GGA-PBEsol gives Sb-site Se (Se_Sb) (site 3 of 4) in trigonal Al3AsSb2 in P3m1 (1 in 12) a calculated widest gap near the Fermi level of 0.437 eV and a calculated gap between filled and empty levels of 0.000 eV.
DFT-LDA gives a neutral missing Al atom (V_Al) (site 2 of 3) in monoclinic Al3Ga2InN6 in Pm (24-atom cell) (remark: doubtful: the moment doesn't fit the electron count, so bands are partly filled on this k-mesh) a calculated widest gap near the Fermi level of 1.262 eV and a calculated gap between filled and empty levels of 0.000 eV.
mBJ gives monoclinic HfO2 in P2_1/c a calculated widest gap near the Fermi level of 5.685 eV and a calculated gap between filled and empty levels of 5.685 eV. In experiments on it, the band gap is 5.7 eV (monoclinic).
PBE0@PBE gives a neutral Se antisite on the S site (Se_S) (site 2 of 2) in monoclinic SeS in C2 (24-atom cell) a calculated widest gap near the Fermi level of 2.382 eV and a calculated gap between filled and empty levels of 2.382 eV.
HSEsol gives trigonal ZnHg3Cd2Te6 in P3m1 (remark: doubtful) a calculated widest gap near the Fermi level of 0.329 eV.
GGA-PBE predicts that Cd-site B (B_Cd) (site 1 of 4) in hexagonal CdS in P6_3mc (12.5% B) has a calculated widest gap near the Fermi level of 0.714 eV and a calculated gap between filled and empty levels of 0.000 eV. As measured, undoped CdS (zincblende, F-43m) has a band gap of 2.4 eV (300 K, direct).
HSE predicts that Al-site Sn (Sn_Al) in cubic AlCsO2 in Fd-3m (1 in 8) has a calculated widest gap near the Fermi level of 3.647 eV, a calculated gap between filled and empty levels of 0.967 eV, a net spin moment of the cell of 0.999 μB and a largest spin moment on one atom of 0.242 μB.
revTPSS gives a neutral missing O atom (V_O) (site 3 of 6) in orthorhombic ordered Hf0.25Zr0.75O2 in Amm2 (24-atom cell) a calculated widest gap near the Fermi level of 2.851 eV and a calculated gap between filled and empty levels of 1.109 eV.
PBE+D3(BJ) predicts that S-site P (P_S) (site 2 of 6) in monoclinic ordered Cd0.25Zn0.75S0.75Se0.25 in Cm (16.7% P) has a calculated widest gap near the Fermi level of 0.820 eV and a calculated gap between filled and empty levels of 0.000 eV.
BLYP gives cubic PbTe in Fm-3m a calculated widest gap near the Fermi level of 0.738 eV and a calculated gap between filled and empty levels of 0.738 eV. Experimentally, PbTe (Fm-3m) has a band gap of 0.3 eV (298 K).
HSE06@PBE predicts that Sn-site Si (Si_Sn) in inverse spinel SnZn2O4 in Imma (1 in 4) has a calculated widest gap near the Fermi level of 2.813 eV and a calculated gap between filled and empty levels of 2.813 eV.
DFT-LDA gives Sb-site Se (Se_Sb) in cubic ordered AlSb0.25As0.75 in P-43m (1 in 4) a calculated widest gap near the Fermi level of 0.815 eV and a calculated gap between filled and empty levels of 0.000 eV.
HSE06@PBE gives trigonal ZnCdMgS3 in P3m1 a calculated widest gap near the Fermi level of 2.587 eV and a calculated gap between filled and empty levels of 2.587 eV.
WC predicts that cubic ordered Ba0.25Sr0.75F2 in Pm-3m has a calculated widest gap near the Fermi level of 6.622 eV and a calculated gap between filled and empty levels of 6.622 eV.
WC gives a neutral Cd self-interstitial (Cd_i) in trigonal ordered CdS0.5Se0.5 in P3m1 (36-atom cell) a calculated widest gap near the Fermi level of 0.448 eV and a calculated gap between filled and empty levels of 0.120 eV.
HSE06+D3(BJ)-ATM gives a neutral missing O atom (V_O) (site 2 of 3) in orthorhombic Al2YLaO6 in Imm2 (60-atom cell) a calculated widest gap near the Fermi level of 3.224 eV and a calculated gap between filled and empty levels of 2.509 eV.
B3LYP+D3(BJ)-ATM predicts that cubic ordered Sc0.75In0.25N in Pm-3m has a calculated widest gap near the Fermi level of 1.759 eV and a calculated gap between filled and empty levels of 1.759 eV.
HSE gives neutral interstitial H (H_i) in cubic MgO in Fm-3m (32-atom cell) (remark: doubtful) a calculated widest gap near the Fermi level of 2.797 eV. When undoped MgO (Fm-3m) is measured, the band gap is 7.8 eV (direct).
HSE predicts that rhombohedral In2ZnS4 has a calculated widest gap near the Fermi level of 1.193 eV and a calculated gap between filled and empty levels of 1.193 eV. When In2ZnS4 (R3m) is measured, the band gap is 2.86 eV (single crystal, optical absorption at room temperature).
AM05 gives a neutral missing Pt atom (V_Pt) in tetragonal PtK2Br4 in P4/mmm (under +2.4% of biaxial strain in the (001) plane (on the ordered crystal's own axes), 28-atom cell) (remark: doubtful: the result may have an error that comes from the set-up or the analysis) a calculated widest gap near the Fermi level of 1.938 eV.
PBE+D3(BJ) gives α-V2O5 a calculated widest gap near the Fermi level of 1.848 eV and a calculated gap between filled and empty levels of 1.848 eV. Experimentally, V2O5 (Pmmn) has a band gap of 2.34 eV.
rev-vdW-DF2 predicts that trigonal InSc5N6 in P-3m1 has a calculated widest gap near the Fermi level of 0.295 eV and a calculated gap between filled and empty levels of 0.295 eV.
HSE06@PBE predicts that Al2Se3 in Cc has a calculated widest gap near the Fermi level of 2.865 eV and a calculated gap between filled and empty levels of 2.865 eV. In the lab, it shows a band gap of 3.1 eV (α, monoclinic).
HSE06@PBE predicts that a neutral missing P atom (V_P) in trigonal B2NP in P3m1 (36-atom cell) has a calculated widest gap near the Fermi level of 1.596 eV, a calculated gap between filled and empty levels of 1.596 eV, a net spin moment of the cell of 1 μB and a largest spin moment on one atom of 0.148 μB.
HSE06@PBE predicts that neutral interstitial Li (Li_i) in tetragonal ordered Hf0.5Zr0.5O2 in I4_1/a (24-atom cell) has a calculated widest gap near the Fermi level of 4.738 eV, a calculated gap between filled and empty levels of 0.864 eV, a net spin moment of the cell of 1 μB and a largest spin moment on one atom of 0.146 μB.
GGA-PBEsol gives a neutral missing Ta atom (V_Ta) in tetragonal Ta2BaLi2O7 in I4/mmm (24-atom cell) a calculated widest gap near the Fermi level of 1.588 eV and a calculated gap between filled and empty levels of 0.000 eV.
rev-vdW-DF2 gives O-site N (N_O) in tetragonal NbOCl3 in P-42_1m (25% N) (remark: doubtful) a calculated widest gap near the Fermi level of 1.447 eV.
HSE06@PBE predicts that triclinic ordered InSe0.5S0.5 in P1 has a calculated widest gap near the Fermi level of 1.141 eV and a calculated gap between filled and empty levels of 1.141 eV.
GGA-PBEsol predicts that a neutral Ta vacancy in Li2TaNbO6 in R3 (40-atom cell) has a calculated widest gap near the Fermi level of 2.134 eV and a calculated gap between filled and empty levels of 0.000 eV.
GGA-PBE gives neutral interstitial O (O_i) in trigonal Al3In2ScN6 in P3m1 (36-atom cell) a calculated widest gap near the Fermi level of 1.103 eV and a calculated gap between filled and empty levels of 1.103 eV.
HSE06@PBE gives a neutral O interstitial in hexagonal Li3Sb in P63/mmc (24-atom cell) a calculated widest gap near the Fermi level of 0.938 eV and a calculated gap between filled and empty levels of 0.938 eV. Experimentally, undoped Li3Sb (α, Na3As type, P63/mmc) has a band gap of 1.0 eV (thermal gap, approximate).
B3LYP gives a neutral O vacancy in MgZnO2 in R-3m (28-atom cell) a calculated widest gap near the Fermi level of 4.094 eV and a calculated gap between filled and empty levels of 4.094 eV. In the lab, MgZnO2 (alloy, P63mc) shows a band gap of 4.5 eV (film).